1. YF3 (space group Fm-3m): GW (G₀W₀@PBE) computed band gap Eg 8.92 eV
2. Ba2YCu3O8 (space group P4/mmm), -1% (001) biaxial strain: DFT-PBE computed band gap Eg 0.00 eV
3. ZnTe (space group P6_3mc): HSE06@PBE computed band gap Eg 2.23 eV [experiment: ZnTe (phase not stated): band gap = 2.25 eV (direct, mainly room-temperature values)]
4. Sb2Se2Te, sheet: DFT (LDA) computed band gap Eg 0.67 eV
5. ordered Sn0.2Ge0.4Si0.4 (space group Cm), ε_biax = +1.5% in the (001) plane, all other strains zero: HSE06@PBE computed band gap Eg 0.74 eV
6. Pd2TeSeS2 (space group Pc), uniaxial strain ε = +1.2% along [001]: DFT-HSE06 computed band gap Eg 1.24 eV
7. alpha-PbO2-type ZnF2: DFT-PBE computed band gap Eg 3.65 eV [experiment: ZnF2 (P42/mnm): band gap = 7.0 eV]
8. In2Al2PAs3 (space group Cm): HSE06@PBE computed band gap Eg 1.59 eV
9. Pb2TiSnO6 (space group P4/mmm), P4/mmm order with 67% unlike pairs: DFT-HSE06 computed band gap Eg 3.53 eV
10. cubic BP, -1.2% (110) biaxial strain: PBE0 computed band gap Eg 2.46 eV [experiment: unstrained BP (adamantine, F-43m): band gap = 2.0 eV (300 K)]
11. Cs2Cd3N2S (space group P6/mmm): HSE06@PBE computed band gap Eg 0.88 eV
12. Ti3SSe5, 2D sheet: GFN1-xTB (tight binding) computed band gap Eg 0.00 eV
13. InGa2N3 (space group I-4m2), ε_biax = +2% in the (001) plane, all other strains zero: HSE06@PBE computed band gap Eg 1.58 eV
14. GaAl2N3 (space group P3m1): PBE0@PBE computed band gap Eg 4.94 eV [experiment: GaAl2N3 (alloy, P63mc): band gap = 4.87 eV (film, optical transmittance and reflectance)]
15. Si3Ge2Sn (space group P3m1), +1.5% uniaxial strain along [1-100]: DFT-PBEsol computed band gap Eg 0.00 eV
16. Ni3Fe (space group R-3m), +1% uniaxial strain along [11-20]: DFT-PBEsol computed band gap Eg 0.00 eV